Simulation summary

Q: What does DFT (PBEsol) give for ThCr2Si2-type Co2LaP2(101) surface (7.1 Å thick film)?
A: The work function Φ is 4.2 eV.

Task: estimate the r2SCAN meta-GGA result for wurtz-stannite Cu2MnS4Si.
Answer: largest single-site spin moment (m_max) 4.337 μ_B
Experimentally, Cu2MnS4Si (Pmn21) has an ordered moment of 4.1 μB (for Mn, 2 K, neutron powder diffraction).

Task: estimate the optB88-vdW result for a (001) thin film of cesium chloride (CsCl) (about 14 Å thick, with rubidium in place of the outermost cesium).
Answer: VBM depth below vacuum 6.2 eV

Q: What does PBE+D3(BJ) give for a 2D form of BiI2S2Sb (space group Pmc21, orthorhombic) (2 ML)?
A: The conduction band minimum below the vacuum level is 4.6 eV.

Q: What does DFT (PBE) give for neutral Sn(C) in wurtzite tin carbide (C-rich limit, 36-atom supercell)?
A: The energy of formation is 1.3 eV.

Q: What does DFT (PBEsol) give for AsB5P7Sc3 (space group Pm, monoclinic)?
A: The average DOS within approximately ±0.4 eV of the Fermi level is 0.274 states/eV per atom and the E_mix (ref. Sc3B5As8 and Sc3B5P8, both Pm) is 28.97 meV atom⁻¹.

Task: estimate the DFT (PBEsol) result for the (100) surface of TiSi (space group Cmmm) (3.6 Å film).
Answer: work function Φ 3.8 eV

Task: estimate the RPBE result for a neutral Hf vacancy in HfTi2N3 (space group I4/mmm) (30-atom cell).
Answer: average DOS within approximately ±0.4 eV of the Fermi level 0.342 states/eV per atom

Task: estimate the DFT-LDA result for Nb(Ta) in Au3S2TaTe2 (space group Cmm2, orthorhombic) (biaxially strained by -0.8% in the ordered crystal's own (010) plane, 1 out of 4).
Answer: energy of substitution -0.2 eV

Q: What does AM05 give for MgZn2-type BaMg2(10-10) surface (11.2 Å thick film)?
A: The work function Φ is 1.2 eV.

Q: What does HSEsol give for AlN4Y3 (space group R-3m, rhombohedral)?
A: The calculated bandgap is 1.2 eV.

Task: estimate the DFT (PBE) result for neutral Ni(Pd) (site 3 of 3) in Ni3Pd3Rb4S8 (space group C2, monoclinic) (36-site supercell, all Δμ = 0 relative to the elemental phases).
Answer: energy of formation 0.1 eV